DFT results

Compound, Space group, Case, Theory, Remark, Result, experiment
Zr9SnO20, C2/m, -, r²SCAN, -, average volume per atom 12.8 A^3/atom, -
Sr2ZnS3, Pnma, bismuth at the sulfur position, "the study of a defect (r²SCAN, against HSE06's band edges)", -, "E_form (mid-gap Fermi level, growth conditions favoring the defect) 1.78 eV", -
Rb2PtC2, P-3m1, -, r²SCAN+rVV10, -, K0 43 GPa, -
BaMg2Sb2, P-3m1, -, "HSE06 with spin-orbit coupling where it matters, averaged at 300 K, over all directions", -, direction-averaged hole mass from HSE06 0.39 m0, -
Ca2Ti3O8, C2/m, -, r²SCAN, -, electronic part of the relative permittivity at the r²SCAN level 4.45, -
Li5Fe7O12, C2, -, HSE, -, calculated smallest valence-to-conduction band separation at the same k-point 1.57 eV; theoretical density 4.75 g cm⁻³; decomposition energy ΔEd (compound minus competing phases) 26 meV/atom, -
NdBN, Cmcm, -, r²SCAN, -, K0 155 GPa, -
LaCu4Al2, Pnma, -, LDA, -, total magnetic moment per atom 0.00 μB/atom, -
BaSr7Cu8F32, I422, -, r²SCAN+U, the magnetic order is undecided, maximum local magnetic moment 0.79 μB; μ_0M_s 0.00 T; FM stabilisation energy against the most favourable competing order -1 meV per magnetic atom, -
rhombohedral ferric fluoride, R-3c, -, HSE, relaxed again to a volume 9% larger than its try's, HSE06 bulk modulus 21 GPa; HSE06 shear modulus G 35 GPa; E (HSE06) 67 GPa, "bulk modulus 12 GPa (powder, high-pressure energy-dispersive X-ray diffraction)"
UNiRu2, P4/mmm, -, r²SCAN, -, K0 234 GPa, -
alpha-platinic oxide, P63mc, -, HSE06+D3, -, heat of formation -0.36 eV atom⁻¹, PtO2 (phase not stated): formation enthalpy -134 kJ/mol (298 K)